Benchmark for beta-CsCoO2

Néel temperature
- calculated, r²SCAN: 379 K
- experiment: 423.7 K (by muon-spin relaxation)